DFT results

DFT (PBE) run on CsCl-type YCu(110) slab, d_slab = 14.8 Å finished: work function = 3.25 eV
DFT (PBEsol) run on MgZn2O3 (P21), neutral vacant O site (site 3 of 3), calculated in a cell of 24 atoms finished: calculated widest gap near the Fermi level = 1.775 eV, calculated gap between filled and empty levels = 1.775 eV; vs experiment: MgZn2O3 (alloy, P63mc): band gap = 3.99 eV (film, optical transmission)
r2SCAN meta-GGA run on Sr2Ag5Zn5 (P6mm) (remark: doubtful) finished: density of states within about 0.4 eV of the Fermi level = 0.459 states/eV per atom
PET-MAD-S 1.6+D3(BJ) (machine-learned potential) run on ordered Cs0.5K0.5F (P4/mmm) finished: formation energy = -2.90 eV per atom
PBE+D3(BJ) run on NbSSe (P3m1), In dopant on a Nb site (site 1 of 4), 8.33% In substitution finished: lattice constant a = 3.384 Å, lattice constant c = 23.99 Å, mean distance from the doped site to its 6 nearest neighbours = 2.694 Å, change in volume per atom = 2.027 %
PET-OMat-S (machine-learned potential) run on YScIn2N4 (R-3m), Mg dopant on a Sc site, 1 out of 4 finished: substitution energy = 2.75 eV
SevenNet-0 (machine-learned potential) run on AgCuIn4(100) slab (I422), d_slab = 10.3 Å finished: surface energy = 0.39 J/m²
DFT (PBE) run on HfZrW3Ti3Si8 (Pmm2) finished: density of states within about 0.4 eV of the Fermi level = 0.546 states/eV per atom
DFT-LDA run on AsSbCl3I3 (P3), 2D slab, 1 monolayer (remark: doubtful) finished: electron affinity = 4.31 eV
LAK run on tellurium-I(0001) slab, d_slab = 17.9 Å finished: work function = 4.71 eV; vs experiment: Te (hexagonal, P3121): work function = 4.95 eV
DFT (PBE) run on Na2NiF6 (Fm-3m) finished: volume = 12.8 Å³ per atom
DFT (PBE) run on Si3GeN4O2 (P1) finished: density = 3.216 g/cm³, mean distance to the nearest neighbour = 1.692 Å, lattice constant a = 4.961 Å, lattice constant b = 5.332 Å, lattice constant c = 5.345 Å, mean distance from Ge to its 4 nearest neighbours = 1.824 Å
DFT (PBE) run on zinc-blende hafnium carbide(110) slab (F-43m), d_slab = 7.1 Å finished: ionization energy = 3.35 eV
DFT (PBEsol) run on RuIr (P-6m2), neutral vacant Ir site, calculated in a cell of 36 atoms finished: density of states within about 0.4 eV of the Fermi level = 0.959 states/eV per atom
r2SCAN meta-GGA run on D03 triiron silicide(110) slab, d_slab = 4.0 Å finished: density of states within about 0.2 eV of the Fermi level = 1.003 states/eV per atom, spin polarisation near the Fermi level = -48.91 %, largest spin moment on one atom = 2.889 μB
DFT (PBEsol) run on WPtPd(100) slab (Imm2), d_slab = 4.1 Å finished: mean distance to the nearest neighbour = 2.600 Å, distance between the film's outermost nuclei = 2.710 Å, shortest distance between two atoms = 2.306 Å
r2SCAN meta-GGA run on Pb5S3Se2 (R-3m), (11-20) surface, 6.3 Å film finished: ionization energy = 4.31 eV
HSE06 hybrid DFT run on ordered Ga0.5Al0.5As (Pmn21) finished: calculated smallest direct gap = 1.737 eV
DFT (PBE) run on Co4HfZrSi4 (C2/m) finished: density of states within about 0.2 eV of the Fermi level = 0.554 states/eV per atom
PBE+D3(BJ) run on Bi3Se4 (R-3m) finished: density of states within about 0.2 eV of the Fermi level = 0.393 states/eV per atom
DFT (PBEsol) run on ordered Hf0.5Zr0.5(11-20) slab (P-6m2), d_slab = 6.3 Å finished: work function = 3.18 eV
DFT (PBE) run on CoCuAl (P3m1), (11-20) surface, 6.7 Å film finished: spin polarisation near the Fermi level = -37.24 %, largest spin moment on one atom = 1.574 μB
r2SCAN meta-GGA run on YSc2N3 (Cmcm), (001) surface, 7.0 Å film finished: ionization energy = 3.41 eV
HSE06@PBE run on InAl2P3(11-20) slab (P3m1), d_slab = 6.0 Å finished: calculated smallest direct gap = 1.380 eV